Calculated properties

B3LYP predicts that Eu3Fe5O12 in Ia-3d has a calculated direct gap Eg^dir of 2.78 eV.
As measured, AgIO3 (Pca21) has a band gap of 3.4 eV (approximate value). rVV10 predicts that AgIO3 in Pca2_1 has a calculated direct gap Eg^dir of 2.10 eV.
HSE06+D3 predicts that ZnAl2O4 spinel in Fd-3m has a calculated direct gap Eg^dir of 6.17 eV.
In experiments on Tl6SeI4 (P4/mnc), the band gap is 1.86 eV (tetragonal, direct). DD-RSH-CAM with spin-orbit coupling predicts that Tl6SeI4 in P4/mnc (on the r2SCAN+rVV10 structure) has a calculated direct gap Eg^dir of 1.89 eV.
B3LYP predicts that K3SbS4 in Cmc21 has a calculated direct gap Eg^dir of 3.55 eV.
G₀W₀@r2SCAN, plus r2SCAN's shift by spin-orbit coupling gives Ba3InS4Cl in I4/mcm (structure from r2SCAN with the rVV10 vdW correction) a calculated direct gap Eg^dir of 4.65 eV.
Experiment gives Ba2YGaTe5 (Cmc21) a band gap of 1.08 eV (powder, diffuse reflectance). mBJ predicts that Ba2YGaTe5 in Cmc2_1 (structure from r2SCAN with the rVV10 vdW correction) has a calculated direct gap Eg^dir of 1.01 eV.
When AlVTe2O8 (P21/c) is measured, the band gap is 2.9 eV (UV-vis diffuse reflectance). PBE0 predicts that AlVTe2O8 in P2_1/c has a calculated direct gap Eg^dir of 5.06 eV.
When AgSbO3 (Fd-3m) is measured, the band gap is 2.3 eV (powder, spectroscopic ellipsometry). r2SCAN0 gives pyrochlore AgSbO3 a calculated direct gap Eg^dir of 3.46 eV.
As measured, ThOSe (P4/nmm) has a band gap of 1.65 eV (single crystal, single-crystal optical absorption). r2SCAN+rVV10, corrected for spin-orbit coupling gives ThOSe in P4/nmm a calculated direct gap Eg^dir of 0.96 eV.
vdW-DF2 gives KZn4(BO3)3 in P2/c a calculated direct gap Eg^dir of 2.59 eV.
SCAN gives IrAs3 in Im-3 a calculated direct gap Eg^dir of 0.36 eV.